Simulation summary

HSE12 gives Li5PO (space group P4/mmm) a computed band gap of 1.50 eV.
SevenNet-l3i5 (machine-learned potential) gives Pt4IrNi3 (space group I4/mmm, #139) a formation energy from the elements of -0.05 eV per atom.
Experiment gives VYO4 (I41/amd) a volume of 13.28 Å³/atom (diffraction). DFT (r2SCAN) gives scheelite-type VYO4 (space group I41/a, #88) a V/N of 11.8 Å^3/atom.
DFT (PBEsol) gives AlCo2Nb2 (space group Immm, #71) a lowest optical-branch frequency at the BZ center (negative for an imaginary mode) of 115.8 cm^-1.